{"formula": "C5 Pb1 Si4", "sg": "R3m", "xc": "DFT (LDA)", "density [g/cm³]": 5.452, "mean distance to the nearest neighbour [Å]": 1.895, "lattice constant a [Å]": 3.184, "lattice constant c [Å]": 39.51, "mean distance from the Pb site to its 4 nearest neighbours [Å]": 2.155}
{"formula": "antiperovskite Ca3PbO", "sg": "Pm-3m", "measured": "a = 4.847 Å (antiperovskite)", "xc": "DFT-PBEsol", "density [g/cm³]": 5.147, "mean distance to the nearest neighbour [Å]": 2.600, "lattice constant a [Å]": 4.803, "mean distance from the Ca site to its 2 nearest neighbours [Å]": 2.402}
{"formula": "YAlO3", "sg": "C2/m", "measured": "YAlO3 (orthorhombic perovskite, Pnma): density 5.35 g/cm³", "xc": "DFT-PBE", "density [g/cm³]": 4.513, "mean distance to the nearest neighbour [Å]": 1.981, "lattice constant a [Å]": 11.39, "lattice constant b [Å]": 3.184, "lattice constant c [Å]": 6.869, "β of the conventional cell [°]": 104.5}
{"formula": "Al1 In1 O3", "sg": "R32", "xc": "DFT-PBE", "density [g/cm³]": 5.778, "mean distance to the nearest neighbour [Å]": 1.991, "lattice constant a [Å]": 5.240, "lattice constant c [Å]": 13.76, "mean distance from the Al site to its 6 nearest neighbours [Å]": 1.972}
{"formula": "AgBiS2 (silver bismuth disulfide)", "sg": "R-3m", "measured": "AgBiS2 (matildite, P-3m1): density 6.9 g/cm³", "xc": "DFT-PBEsol", "density [g/cm³]": 5.655, "mean distance to the nearest neighbour [Å]": 2.432, "lattice constant a [Å]": 4.131, "lattice constant c [Å]": 22.71, "mean distance from the S site to its first shell of neighbours [Å]": 2.308}
{"formula": "C5 Nb1 Si4", "sg": "P3m1", "xc": "DFT-PBE", "density [g/cm³]": 3.904, "mean distance to the nearest neighbour [Å]": 1.923, "lattice constant a [Å]": 3.140, "lattice constant c [Å]": 13.22, "mean distance from the Nb site to its 4 nearest neighbours [Å]": 2.079}
{"formula": "Mn1 Zn1", "sg": "Pm-3m", "measured": "a = 3.07 Å (diffraction)", "xc": "DFT-PBE", "remark": "not the ground state", "density [g/cm³]": 7.456, "mean distance to the nearest neighbour [Å]": 2.592, "lattice constant a [Å]": 2.992, "mean distance from the Mn site to its 8 nearest neighbours [Å]": 2.592}
{"formula": "Al1 La1 Lu1 O6 Sc1", "sg": "R3", "xc": "DFT (LDA)", "density [g/cm³]": 7.037, "mean distance to the nearest neighbour [Å]": 1.989, "lattice constant a [Å]": 5.395, "lattice constant c [Å]": 13.53, "mean distance from the Lu site to its 6 nearest neighbours [Å]": 2.255}
{"formula": "BaGa2Al2", "sg": "C2/m", "xc": "DFT-PBEsol", "density [g/cm³]": 4.868, "mean distance to the nearest neighbour [Å]": 2.806, "lattice constant a [Å]": 11.94, "lattice constant b [Å]": 4.526, "lattice constant c [Å]": 9.045, "β of the conventional cell [°]": 112.5}
{"formula": "Nb1 O6 Pb2 Ti1", "sg": "Pmm2", "xc": "rev-vdW-DF2", "density [g/cm³]": 8.386, "mean distance to the nearest neighbour [Å]": 2.117, "lattice constant a [Å]": 4.013, "lattice constant b [Å]": 8.023, "lattice constant c [Å]": 4.005, "mean distance from the Ti site to its 5 nearest neighbours [Å]": 1.994}
{"formula": "ordered Hg0.5Zn0.5Te", "sg": "R3m", "xc": "DFT-r2SCAN", "density [g/cm³]": 6.766, "mean distance to the nearest neighbour [Å]": 2.716, "lattice constant a [Å]": 4.481, "lattice constant c [Å]": 44.13, "mean distance from the Hg site to its 4 nearest neighbours [Å]": 2.810}
{"formula": "TiSiCSn", "sg": "P3m1", "xc": "DFT-PBE", "density [g/cm³]": 4.772, "mean distance to the nearest neighbour [Å]": 2.105, "lattice constant a [Å]": 3.314, "lattice constant c [Å]": 7.562, "mean distance from the Ti site to its 4 nearest neighbours [Å]": 2.731}
{"formula": "Ga1 S4 Ti2", "sg": "Fd-3m", "case": "external pressure of 9 GPa", "xc": "DFT-PBEsol", "density [g/cm³]": 4.190}
{"formula": "Ge5 S7 Sn2", "sg": "C2/m", "xc": "DFT-PBEsol", "density [g/cm³]": 4.788, "mean distance to the nearest neighbour [Å]": 2.612, "lattice constant a [Å]": 16.80, "lattice constant b [Å]": 3.852, "lattice constant c [Å]": 9.591, "β of the conventional cell [°]": 112.8}
{"formula": "Bi1 Ge2 Sb3 Se8", "sg": "C222", "xc": "DFT-PBE", "density [g/cm³]": 5.926, "mean distance to the nearest neighbour [Å]": 2.831, "lattice constant a [Å]": 8.148, "lattice constant b [Å]": 11.41, "lattice constant c [Å]": 8.148, "mean distance from the Se site to its first shell of neighbours [Å]": 2.873}
{"formula": "Ag3SBr (silver sulfide bromide)", "sg": "Fmm2", "xc": "DFT-r2SCAN", "density [g/cm³]": 6.460, "mean distance to the nearest neighbour [Å]": 2.544, "lattice constant a [Å]": 9.268, "lattice constant b [Å]": 9.763, "lattice constant c [Å]": 9.900, "shortest distance from Ag to another atom [Å]": 2.439}
{"formula": "Ga2 Ir1 Li1", "sg": "Fm-3m", "case": "under biaxial strain of -1.5% in the (001) plane", "xc": "DFT-r2SCAN", "density [g/cm³]": 10.29, "mean distance to the nearest neighbour [Å]": 2.609, "shortest distance from Ga to its first shell of neighbours [Å]": 2.609, "longest distance from Ga to its first shell of neighbours [Å]": 2.609, "strain normal to the (001) plane [%]": 2.691}
{"formula": "Al2 Cu1 Ir1", "sg": "P4/mmm", "xc": "DFT-PBE", "density [g/cm³]": 9.507, "mean distance to the nearest neighbour [Å]": 2.594, "lattice constant a [Å]": 2.989, "lattice constant c [Å]": 6.055, "mean distance from the Cu site to its 8 nearest neighbours [Å]": 2.588}
{"formula": "ordered Sn0.125Si0.875", "sg": "Cm", "xc": "DFT-PBEsol", "density [g/cm³]": 3.039, "mean distance to the nearest neighbour [Å]": 2.376, "lattice constant a [Å]": 14.61, "lattice constant b [Å]": 3.917, "lattice constant c [Å]": 6.787, "β of the conventional cell [°]": 117.5}
{"formula": "In2PAs", "sg": "Cm", "xc": "DFT-PBE", "density [g/cm³]": 4.975, "mean distance to the nearest neighbour [Å]": 2.607, "lattice constant a [Å]": 14.24, "lattice constant b [Å]": 4.293, "lattice constant c [Å]": 7.442, "β of the conventional cell [°]": 100.0}
{"formula": "ordered AgZn0.5Hg0.5AsS3", "sg": "P1", "xc": "DFT-r2SCAN", "density [g/cm³]": 5.208, "mean distance to the nearest neighbour [Å]": 2.338, "lattice constant a [Å]": 6.491, "lattice constant b [Å]": 6.508, "lattice constant c [Å]": 7.753, "mean distance from the Zn site to its 4 nearest neighbours [Å]": 2.376}
{"formula": "K1 Nb1 S3", "sg": "R3m", "xc": "DFT-PBE", "density [g/cm³]": 3.131, "mean distance to the nearest neighbour [Å]": 2.513, "lattice constant a [Å]": 6.932, "lattice constant c [Å]": 8.725, "mean distance from the S site to its first shell of neighbours [Å]": 2.280}
{"formula": "Ge1 Hf1 O8 V2", "sg": "P-4m2", "xc": "DFT-PBEsol", "density [g/cm³]": 6.838, "mean distance to the nearest neighbour [Å]": 1.904, "lattice constant a [Å]": 3.358, "lattice constant c [Å]": 10.36, "mean distance from the V site to its 4 nearest neighbours [Å]": 1.884}
{"formula": "fcc calcium", "sg": "Fm-3m", "case": "ε_[001] = -1%, uniaxial", "measured": "unstrained Ca (fc cubic, Fm-3m): density 1.55 g/cm³ (293 K)", "xc": "DFT-PBE", "density [g/cm³]": 1.578, "mean distance to the nearest neighbour [Å]": 3.898, "shortest distance from Ca to its first shell of neighbours [Å]": 3.898, "longest distance from Ca to its first shell of neighbours [Å]": 3.926, "mean transverse strain [%]": 0.434}
{"formula": "wurtzite SiGe", "sg": "P63mc", "xc": "DFT-r2SCAN", "density [g/cm³]": 3.898, "mean distance to the nearest neighbour [Å]": 2.402, "lattice constant a [Å]": 3.914, "lattice constant c [Å]": 6.468, "shortest distance from Si to another atom [Å]": 2.402}
{"formula": "SrCrO4 (strontium chromate)", "sg": "I41/amd", "measured": "SrCrO4 (P21/c): density 3.89 g/cm³ (288 to 298 K)", "xc": "DFT-PBEsol", "density [g/cm³]": 3.685, "mean distance to the nearest neighbour [Å]": 1.794, "lattice constant a [Å]": 7.525, "lattice constant c [Å]": 6.481, "mean distance from the Sr site to its 8 nearest neighbours [Å]": 2.563}
{"formula": "Li2AgSn", "sg": "F-43m", "measured": "a = 6.552 Å (diffraction)", "xc": "DFT-PBE", "density [g/cm³]": 5.617, "mean distance to the nearest neighbour [Å]": 2.847, "lattice constant a [Å]": 6.576, "mean distance from the Sn site to its 8 nearest neighbours [Å]": 2.847}
{"formula": "ordered CdSe0.25Te0.75", "sg": "R-3m", "xc": "DFT-PBE", "density [g/cm³]": 6.877, "mean distance to the nearest neighbour [Å]": 2.997, "lattice constant a [Å]": 4.249, "lattice constant c [Å]": 42.23, "mean distance from the Cd site to its 6 nearest neighbours [Å]": 3.020}
{"formula": "Hf1 W1", "sg": "Pm-3m", "case": "under biaxial strain of +0.8% in the (110) plane", "xc": "DFT-PBEsol", "density [g/cm³]": 16.70, "mean distance to the nearest neighbour [Å]": 2.845, "shortest distance from Hf to its first shell of neighbours [Å]": 2.845, "longest distance from Hf to its first shell of neighbours [Å]": 2.876, "strain normal to the (110) plane [%]": -0.803}
{"formula": "Se (selenium)", "sg": "C2/m", "case": "external pressure of 4 GPa", "measured": "Se (phase not stated) at ambient pressure: density 4.79 g/cm³ (given as specific gravity)", "xc": "DFT-PBEsol", "density [g/cm³]": 6.332, "mean distance to the nearest neighbour [Å]": 2.648, "shortest distance from Se to another atom [Å]": 2.638}
{"formula": "Al4 Ba1 Si3", "sg": "P4/mmm", "xc": "DFT-PBE", "density [g/cm³]": 3.144, "mean distance to the nearest neighbour [Å]": 2.689, "lattice constant a [Å]": 4.345, "lattice constant c [Å]": 9.219, "mean distance from the Al site to its 11 nearest neighbours [Å]": 3.009}
{"formula": "C1 Hf1 O4", "sg": "Cc", "xc": "DFT-PBE", "density [g/cm³]": 4.785, "mean distance to the nearest neighbour [Å]": 1.596, "lattice constant a [Å]": 11.00, "lattice constant b [Å]": 8.547, "lattice constant c [Å]": 4.026, "β of the conventional cell [°]": 111.0}